Si4C3Ge [R3m] by r2SCAN+rVV10 (remark: doubtful: it includes the strain energy of another functional's geometry) → ΔH_f 0.0 eV/atom
CuAu-ordered Ga0.5Al0.5N [No. 115], +1.5% equibiaxial strain in (110) by PBEsol → E(ε) − E(0) 3.800 meV per atom, mean in-plane normal stress in the tension-positive convention 3.733 GPa
rock-salt PbTe by PBEsol → VRH shear modulus G 27.61 GPa, modulus of elasticity (Hill average) 68.79 GPa, elastic constant C11 127.0 GPa, elastic constant C12 4.10 GPa, elastic constant C44 15.07 GPa, Poisson's ratio (Voigt–Reuss–Hill average) 0.246 [experiment: shear modulus = 21.1 GPa (rock salt, ultrasonic sound velocity), Young's modulus = 54.1 GPa (300 K, ultrasonic pulse-echo), C11 = 107.95 GPa (single crystal, 303.2 K), C12 = 7.7 GPa (single crystal, 298 K, adiabatic), C44 = 14.9 GPa (at 10 K), Poisson's ratio = 0.28 (300 K, ultrasonic pulse-echo)]
LiC [No. 71], -1.5% equibiaxial strain in (100) by PBEsol → computed bandgap energy 3.2 eV
Al2NI [No. 187] by vdW-DF → density of states within about 0.2 eV of the Fermi energy 0.193 states/eV per atom
rock-salt TiN by PBE (remark: doubtful) → density of states within about 0.2 eV of the Fermi energy 0.426 states/eV per atom
ordered Hg0.5Mg0.5S [No. 186] by LDA → electron effective mass m* 0.11 m0
Sn4CdS2Te3 [No. 107] by r²SCAN → density 5.913 g/cm3, ⟨d_NN⟩ 2.857 Å, cell parameter a 4.305 Å, c-axis length 31.34 Å, Cd-site bond length averaged over the 5 nearest neighbours 3.013 Å
BiPbZn2 [No. 6] by PET-OMat-S (machine-learned potential) (remark: doubtful) → lowest optical phonon frequency at Γ (imaginary shown as negative) 31.46 1/cm
ordered Cd0.5Zn0.5S0.5Se0.5 [No. 156], at 4 gigapascals by PBE0 → computed bandgap energy 2.5 eV [experiment: Cd0.5Zn0.5S0.5Se0.5 (wurtzite, P63mc): band gap = 2.43 eV (film, 300 K, optical transmission)]
PtCs2 [No. 194] by PBEsol (remark: doubtful) → volume per atom 35 Å³/atom
ZrPbO3 [No. 99] by PBE → volume per atom 15 Å³/atom [experiment: ZrPbO3 (Pbam): volume = 14.25 Å³/atom (300 K, diffraction)]
ScSrLi3Te4 [No. 215] by r²SCAN → volume per atom 34 Å³/atom
Ga3As2Sb [No. 156] by r²SCAN → lowest optical phonon frequency at Γ (imaginary shown as negative) 48.21 1/cm
4H-SnS2 by PBE+D3(BJ) → VRH shear modulus G 23.51 GPa, modulus of elasticity (Hill average) 57.76 GPa, energy per atom referenced to the Fd-3m structure -4.56 meV per atom, Poisson's ratio (Voigt–Reuss–Hill average) 0.229
In6PNAs2Sb2 [Cm], +1.2% shear strain between [100] and [010] by HSE06 → computed bandgap energy 0.0 eV